Ca$_3$ZnO$_4$ [Cmmm]
functional: MACE-MPA-0 (machine-learned potential)
volume: 13.1 Å³ per atom

LaSF [P$\bar{6}$m2]
functional: vdW-DF2
volume: 21.2 Å³ per atom
measured: LaSF (P4/nmm): volume = 19.09 Å³/atom (diffraction)

CdSe [P3$_1$21]
functional: SevenNet-l3i5 (machine-learned potential)
remark: doubtful
volume: 26.6 Å³ per atom
measured: CdSe (P63mc): volume = 28.05 Å³/atom (diffraction)

ordered In$_{0.75}$Al$_{0.25}$P$_{0.25}$As$_{0.75}$ [R3m], [1$\bar{1}$00] axis strained uniaxially by +3%
functional: HISS
volume: 26.2 Å³ per atom

α-B, P = 2.5 GPa
functional: DFT-LDA
volume: 6.9 Å³ per atom
measured: B (R-3m) at ambient pressure: volume = 7.32 Å³/atom (diffraction)

CH4 [I-43m], at 1 GPa
functional: r2SCAN+D4
remark: doubtful: the pseudopotential, basis or grid may have caused an error
volume: 7.8 Å³ per atom

HfNbTa$_2$Ge$_2$ [Cmcm], P = 10 GPa
functional: r2SCAN meta-GGA
volume: 16.9 Å³ per atom

ZrMo$_3$N$_2$ [Amm2]
functional: SevenNet-0 (machine-learned potential)
volume: 13.4 Å³ per atom

Fe$_3$GaSi$_2$ [P6/mmm], (0001) in-plane biaxial strain of -0.8%
functional: r2SCAN meta-GGA
volume: 13.3 Å³ per atom

ordered LiCdP$_{0.5}$As$_{0.5}$ [R3m]
functional: r2SCAN meta-GGA
volume: 19.7 Å³ per atom

Ga4NP2As [R3m]
functional: PET-OMat-S (machine-learned potential)
volume: 19.2 Å³ per atom

Sb$_2$S$_2$Se [R$\bar{3}$m]
functional: optPBE-vdW
volume: 26.6 Å³ per atom

LaPtAs [I41md], -1.5% biaxial strain in the (110) plane
functional: DFT (PBEsol)
volume: 21.8 Å³ per atom

Li$_4$CuPBrCl [Imm2]
functional: HSE06 hybrid DFT
volume: 21.3 Å³ per atom

Zr$_3$Ta$_2$Al [Cmmm]
functional: PET-MAD-S 1.6 (machine-learned potential)
volume: 20.0 Å³ per atom

BaPb2N2 [P-3m1]
functional: r2SCAN meta-GGA
volume: 22.6 Å³ per atom